Q: What does r2SCAN meta-GGA give for Ca2NbO4 in Pbam?
A: The bulk elastic modulus is 143 GPa.

Task: estimate the RPBE, Reuss's bound, as under hydrostatic pressure result for alpha-germanium telluride.
Answer: bulk elastic modulus 19 GPa
In the lab, it shows a bulk modulus of 36.7 GPa (resonant ultrasound spectroscopy at room temperature).